At the v2-sregTM level, ScTi2BiO6 in I4mm shows a magnetic moment per atom of 0.17 μ_B/atom. At the RPA@r2SCAN level, AsS2 in P6_3/mmc (remark: doubtful: it includes the strain energy of another functional's geometry) shows a ΔE (vs. C2/m phase) of 414.0 meV/atom. At the N12 level, Co2Pt6Ni in Fmmm shows a DOS near E_F (about ±0.2 eV) of 1.054 states/eV per atom, a spin polarization near the Fermi level of -53.22 % and a largest local spin magnetic moment μ_spin of 1.892 μ_B. According to GGA-PBEsol, Pb3Hg3S2Te4 in P3m1 has a volume of 35.9 A^3/atom. At the GGA-PBEsol level, RbLuO2 in R-3m shows a static dielectric constant ε_0 of 15.5. According to PBEsol+D3, Ga2Te2S3 in C2/m (remark: doubtful: it relaxed to a cell whose proportions differ from the given one's by over 8%) has a calculated lowest direct band-gap energy E_dir of 0.406 eV. At the GFN1-xTB (tight binding) level, gamma-Ti3O5 (+3% shear strain between [010] and [100]) (remark: doubtful: the average over energy may be far from the value at the Fermi level itself, and can even change the other way) shows a DOS near E_F (about ±0.4 eV) of 1.376 states/eV per atom. According to GGA-PBEsol, LaNi2In in R-3m has a volume of 19.4 A^3/atom. At the HSE06+D3(BJ) level, alpha-SnO (-1.2% uniaxial strain along [110]) shows an energy relative to the unstrained structure of 1.564 meV/atom and a uniaxial stress (tension positive) of -2.446 GPa. At the r2SCAN+D3(BJ) level, O1-NiO2 in P-3m1 (+3.38% shear strain between [11-20] and [1-100]) (remark: doubtful) shows a m_e* of 0.79 m₀. According to vdW-DF2, LiPS in P21/m has a formation energy from the elements of -0.84 eV/atom. According to AM05, Nb2W3Mo4 in P-3m1 has a DOS near E_F (about ±0.2 eV) of 0.415 states/eV per atom. At the DFT-LDA level, ZrPd3 in Pm-3m shows a volume of 15.2 A^3/atom. As measured, ZrPd3 (P63/mmc) has a volume of 15.74 Å³/atom (diffraction). According to PET-OMat-S (machine-learned potential), WNi8 in I4/mmm (-2.4% uniaxial strain along [100]) has an energy relative to the unstrained structure of 5.752 meV/atom and a uniaxial stress (tension positive) of -7.121 GPa. At the r²SCAN level, RbK2Cu3Bi2 in R-3m shows a m_e* of 0.34 m₀. According to PBEsol+D3, NaCl in R3m (+1.5% biaxial strain in the (11-20) plane) has a hole effective mass m_h* harmonically averaged over directions of 2.523 m₀. According to r²SCAN, WMoP2As2 in Cm (+2.25% biaxial strain in the (010) plane, other dimensions held) has a DOS near E_F (about ±0.2 eV) of 0.161 states/eV per atom, an energy relative to the unstrained structure of 19.82 meV/atom and a mean in-plane stress (negative in compression) of 8.543 GPa. According to r²SCAN, CdPd5Zn2 in I4/mmm (on the lattice of CdAg5Zn2) has a calculated bandgap of 0.00 eV. At the MACE-MPA-0 (machine-learned potential) level, WZrTe4 in Cmm2 (remark: doubtful: it includes the strain energy of another functional's geometry) shows a formation energy from the elements of -0.43 eV/atom. According to r²SCAN, NiHgC6N6 in Fm-3m has a c44 of 4.00 GPa, a polycrystalline Poisson's ratio ν (Hill average) of 0.435, a polycrystalline longitudinal elastic wave velocity v_l of 5.061 km/s, an isotropic aggregate V_S of 1.713 km/s and an elastic-constant Debye temperature T_D of 205.5 K. At the AM05 level, Fe2ZrGe2 in I4/mmm (on the lattice of Fe2ZrSi2) shows a DOS near E_F (about ±0.2 eV) of 0.787 states/eV per atom. According to r²SCAN, Y8ON in C2 (+3% biaxial strain in the (010) plane) has a volume of 30.2 A^3/atom. According to mTASK, C2N2Te in Cmce has a hole effective mass m_h* harmonically averaged over directions of 1.553 m₀. At the GGA-PBEsol level, KRuBi2O6 in R3 shows a DOS near E_F (about ±0.2 eV) of 0.510 states/eV per atom and a spin polarization near the Fermi level of -35.43 %. According to r²SCAN, K3SeF in Pm-3m (on the lattice of K3TeF) has an incompressibility of 17 GPa. At the evGW0@r2SCAN level, Cs2NaLi2Br5 in P1 shows a calculated bandgap of 7.09 eV. At the HSE level, Sn in Cmcm (-1.5% biaxial strain in the (001) plane) shows a calculated lowest direct band-gap energy E_dir of 0.462 eV, an energy relative to the unstrained structure of 4.898 meV/atom and a mean in-plane stress (negative in compression) of -1.407 GPa. Experiment gives unstrained Sn (α, Fd-3m) a band gap of 0.0 eV (300 K). At the PET-MAD-S 1.6 (machine-learned potential) level, Li2HgSiS2Se2 in Fmm2 shows an incompressibility of 39 GPa. According to GGA-PBEsol, SnGeSeTe in R-3m (R-3m order with 38% unlike pairs) has a volume of 26.0 A^3/atom. According to HSE06+D3(BJ), TiSnS2Se2 in Cm has a formation energy from the elements of -0.90 eV/atom. At the r2SCAN+rVV10 level, ordered Hf0.5Ti0.5Ag5 in I4/mmm shows a DOS near E_F (about ±0.4 eV) of 0.540 states/eV per atom. According to GGA-PBEsol, Eu2SnSeTe2 in Imm2 has a largest local spin magnetic moment μ_spin of 6.618 μ_B and a relative energy E_rel (reference: Immm ordering) of 3.436 meV/atom.